Computed values

Q: What does MACE-MPA-0 (machine-learned potential) give for yttrium chromium manganese oxide (Y2CrMnO6) in P-6m2 (biaxially strained by +2.4% in the (10-10) plane)?
A: The volume is 13.3 Å³ per atom.

Task: estimate the HSE06@PBE result for yttrium indium nitride (YInN2) in C2/m (C2/m configuration).
Answer: computed band gap 1.45 eV

Q: What does PBE give for Mg4SiGe3N8 in P1?
A: The volume is 12.4 Å³ per atom.

Task: estimate the r2SCAN+D3(BJ) result for a sheet of Al2SeS.
Answer: formation energy -0.88 eV per atom

Q: What does PBE give for rutile GeO2?
A: The volume is 9.8 Å³ per atom.
In the lab, it shows a volume of 9.22 Å³/atom (diffraction).

Q: What does PBEsol give for K2NiF4-type Ba2PbO4?
A: The volume is 17.7 Å³ per atom.
As measured, Ba2PbO4 (I4/mmm) has a volume of 17.53 Å³/atom (diffraction).

Task: estimate the r2SCAN result for ruthenium cobalt silicide (RuCo3Si8) in R-3m (P = 4 GPa).
Answer: volume 12.8 Å³ per atom

Q: What does PBEsol give for rutile-type ZrO2 (biaxially strained by -0.5% in the (001) plane)?
A: The lowest optical phonon at the zone centre (negative if imaginary) is 104.8 cm⁻¹, the mean electronic relative permittivity is 5.159, the long-wavelength refractive index (mean over directions) is 2.271 and the birefringence (extraordinary less ordinary index) is 0.137.
As measured, unstrained ZrO2 (baddeleyite, P21/c) has a size of the birefringence of 0.07 (greatest minus least index). As measured, unstrained ZrO2 (cubic, Fm-3m) has a refractive index of 2.18 (at 589 nm, cubic zirconia). As measured, unstrained ZrO2 (phase not stated) has an electronic permittivity of 4.8 (from refractive index squared).

Task: estimate the PBEsol result for the Fe-Au compound FeAu7 in I4/mmm (+2% [110] uniaxial strain).
Answer: density of states within about 0.4 eV of the Fermi level 0.719 states/eV per atom, largest spin moment on one atom 3.128 μB, energy relative to the unstrained cell 0.935 meV/atom and uniaxial stress, positive in tension 0.401 GPa

Task: estimate the rev-vdW-DF2 result for manganese oxide (Mn3O4) in Fd-3m (P = 8 GPa).
Answer: largest spin moment on one atom 3.974 μB
In the lab, Mn3O4 (hausmannite, I41/amd) at ambient pressure shows an ordered moment of 3.05 μB (for Mn, 29 K, octahedral B site).

Task: estimate the GFN1-xTB (tight binding) result for SnSi4C5 in P3m1 (+1% biaxial strain in the (11-20) plane) (remark: without LO-TO splitting).
Answer: highest zone-center phonon frequency 841 cm⁻¹

Task: estimate the optB86b-vdW result for MgSO in R3m.
Answer: computed band gap 0.00 eV